formula; symmetry; system; functional; remark; result; experiment
β-trisilicon tetranitride; -; -; PBEsol; -; energy relative to the I-43d structure -83.98 meV/atom; -
rhombohedral ordered Ga1.5Al0.5O3; R32, #155; R32 atomic arrangement with 50% mixed pairs; PBE; -; formation energy -2.10 eV per atom; -
trigonal Co2NiSi6; P-3m1, #164; ε_biax = -1.2% in the (0001) plane; PBEsol; -; strain normal to the (0001) plane 0.939 %; -
hexagonal ordered TiTa1.5Nb0.5N3; P-6m2, #187; -; SevenNet-l3i5 (machine-learned potential); -; formation energy -1.29 eV per atom; -
VTaSi2; Pmmm; at 10 GPa; LDA; -; calculated band gap 0.00 eV; -
monoclinic MnNi2SnS6; Cm, #8; -; rev-vdW-DF2; -; "lattice constant a 6.198 Å; lattice constant b 10.59 Å; lattice constant c 5.825 Å; density 4.727 g/cm³; mean distance to the nearest neighbour 2.211 Å; β of the conventional cell 117.3 °"; -
BaMnPbBi; Imm2; +2.4% uniaxial strain along [001]; PBE; -; net magnetic moment 0.01 μB per atom; -
tetragonal ordered Hf0.5Ti0.5O2; P-4m2, #115; lattice fixed to that of HfSnO4; PBE; doubtful; mean electron effective mass 1.17 electron masses; -
MgSiO3; R3c; +2.4% biaxial strain in the (0001) plane; PBE; -; static dielectric constant 16.8; unstrained MgSiO3 (enstatite, Pbca): static permittivity = 8.23
tetragonal W5Co2MnNi2; P4/mmm, #123; -; MACE-MPA-0 (machine-learned potential); without LO-TO splitting; highest zone-center phonon frequency 221 cm⁻¹; -
NiAs-type nickel sulphide; -; uniaxial strain ε = -0.75% along [1-100]; LDA; -; "density of states within about 0.2 eV of the Fermi level 0.600 states/eV per atom; mean Fermi velocity 3.572 10⁵ m/s; energy relative to the unstrained cell 0.185 meV/atom; uniaxial stress, positive in tension -0.783 GPa"; -
orthorhombic ordered Ge0.5Si0.5O2; Cmmm, #65; uniaxial strain ε = -1.6% along [100]; revPBE+D3(BJ); -; mean electron effective mass 0.35 electron masses; -
monoclinic ordered In0.125Al0.875P0.625As0.375; Cm, #8; -; GFN1-xTB (tight binding); -; bulk modulus 66 GPa; -
monoclinic FeCo2Ni3; C2/m, #12; -; PBEsol; -; "shortest distance from Ni to its first shell of neighbours 2.433 Å; longest distance from Ni to its first shell of neighbours 2.492 Å"; -
monoclinic ordered Sc0.5In0.25Al0.25N; P2/m, #10; ε_biax = -1.5% in the (001) plane; LDA; -; "longest distance from Al to its first shell of neighbours 2.137 Å; strain normal to the (001) plane 0.716 %"; -
orthorhombic ordered PbGe0.5Si0.5O4; Cmm2, #35; -; LAK; doubtful: it includes the strain energy of another functional's geometry; formation energy -1.56 eV per atom; -
CdI2-type manganous iodide; -; at 2 GPa; LDA; not the ground state; lowest optical phonon at the zone centre (negative if imaginary) 77.68 cm⁻¹; -
rock-salt indium mononitride; -; -; PBE; -; bulk modulus 162 GPa; bulk modulus = 170 GPa
tetragonal ordered LuSc0.5In0.5N2; I-4m2, #119; ε_biax = -0.75% in the (110) plane; PBEsol; -; calculated band gap 0.49 eV; -
cubic carbon (C); Fd-3m, #227; -; LDA; -; calculated smallest direct gap 5.640 eV; smallest direct gap = 7.3 eV (diamond)
ordered Hf0.5Zr0.5SeTe; -; nanosheet, both in-plane lattice constants changed by +1.2%; revPBE; doubtful; density of states within about 0.2 eV of the Fermi level 0.137 states/eV per atom; -
cubic NaTl3; Pm-3m, #221; -; MACE-MPA-0 (machine-learned potential); -; bulk modulus 21 GPa; -
tetragonal SrRu2GeO6; P4/mmm, #123; at 2 GPa; WC; -; spin polarisation near the Fermi level -0.31 %; -
monoclinic H2MnO2; C2/m, #12; uniaxial strain ε = -1% along [100]; rev-vdW-DF2; -; "longest distance from H to its first shell of neighbours 0.980 Å; mean transverse strain 0.313 %"; -